DFT results

Cu3Pd3Si2 in Pmmm; DFT (PBE); computed band-gap energy 0.00 eV
NbYCaBaO6 in F-43m; PBE0@PBE; computed band-gap energy 5.55 eV
Pd3P2S8 in P-3m1, -1.5% biaxial strain in the (0001) plane, other dimensions held; rev-vdW-DF2; computed band-gap energy 1.31 eV; vs expt.: unstrained Pd3P2S8 (P-3m1): optical gap 2.2 eV (approximate value)
alpha-VNaO3, +2% biaxial strain in the (001) plane; r2SCANh; computed band-gap energy 4.37 eV; vs expt.: unstrained VNaO3 (C2/c): band gap 3.1 eV (powder, 295 K, diffuse reflectance)
SnGe2O6 in C2, -1% biaxial strain in the (010) plane; TPSS; computed band-gap energy 2.65 eV
GaIn3NSb3 in Pmm2; WC; computed band-gap energy 0.00 eV
In6Au6Zr3Hf in I-42m, -0.8% biaxial strain in the (001) plane; DFT (PBE); computed band-gap energy 0.00 eV
Li2RhGa in F-43m, on the lattice of Li2AuGa; DFT-LDA; computed band-gap energy 0.00 eV
NiIrMnNb in Pmm2, -1% uniaxial strain along [100]; DFT (PBEsol); computed band-gap energy 0.00 eV
Sr2TiNbO6 in P4/mmm, at 2 GPa; DFT (PBE); computed band-gap energy 0.00 eV
InLiPCl in R3m, at 8 GPa; GW (G0W0@PBE); computed band-gap energy 1.08 eV
Al2GaP3 in P3m1; GW (G0W0@LDA); computed band-gap energy 2.27 eV
orthorhombic InS, started as P21/c; DFT (PBE); computed band-gap energy 0.87 eV; vs expt.: band gap 2.07 eV (orthorhombic, 4.2 K)
K2Rb2PCl in R-3m; PBE+SOC; computed band-gap energy 0.00 eV
NbSiC2 in R3m, Pm order with 50% unlike pairs; DFT (PBE); computed band-gap energy 0.00 eV
Sn2FeNaO6 in C2/c, -1.6% biaxial strain in the (001) plane; DFT (r2SCAN) (remark: not the ground state); computed band-gap energy 1.54 eV
CuSbPCl in P3m1; SCAN; computed band-gap energy 0.56 eV
TiCaO3 in P4mm; DFT (r2SCAN); computed band-gap energy 2.75 eV; vs expt.: TiCaO3 (Pnma): band gap 3.4 eV
ordered Ge0.75Si0.25C in P3m1; HSEsol; computed band-gap energy 1.80 eV
WTiCP in P-6m2, +1% uniaxial strain along [0001]; LAK; computed band-gap energy 0.00 eV
Ag2MgGeTe4 in I-4, -1.6% biaxial strain in the (001) plane; HSE06@PBE (remark: doubtful: the step to a band edge, which was taken from another method's bands, may not hold here); computed band-gap energy 0.98 eV
LiI in P63mc, -2.25% biaxial strain in the (0001) plane; HSE03; computed band-gap energy 5.26 eV; vs expt.: LiI (P63mc): optical gap 6.12 eV (film, exciton spectrum)
Nb4BPTe2 in P-3m1; vdW-DF-cx; computed band-gap energy 0.00 eV
Mo4YN5 in P4/mmm, -1.5% uniaxial strain along [001]; DFT (PBEsol); computed band-gap energy 0.00 eV
AlBN2 in P-6m2; B3PW91; computed band-gap energy 3.88 eV
V3Ta2Si in P6_3/mmc, +4.5% biaxial strain in the (0001) plane; LAK; computed band-gap energy 0.00 eV
Ga4Te2SeS, sheet; DFT (r2SCAN); computed band-gap energy 1.44 eV
ReO3-type WO3, -1% biaxial strain in the (001) plane; HSE06@PBE; computed band-gap energy 2.21 eV; vs expt.: unstrained WO3 (monoclinic I (γ-WO3), P21/c): band gap 2.71 eV (powder, quasi-cubic crystals, mixed {002}, {200}, {020} facets)
14H-SiC, +0.75% biaxial strain in the (10-10) plane; GFN1-xTB (tight binding); computed band-gap energy 2.12 eV; vs expt.: unstrained SiC (phase not stated): band gap 3.0 eV (indirect, at low temperature)
CsRb3Cl3I in Pm-3m, +2% uniaxial strain along [110]; HSE06@PBE; computed band-gap energy 5.36 eV
CdPb2SeTe2 in I4mm, +3% biaxial strain in the (001) plane, other dimensions held; DFT (PBE); computed band-gap energy 0.00 eV
In6As5N in P31m, -2.4% biaxial strain in the (0001) plane; hybrid DFT (HSE06); computed band-gap energy 0.00 eV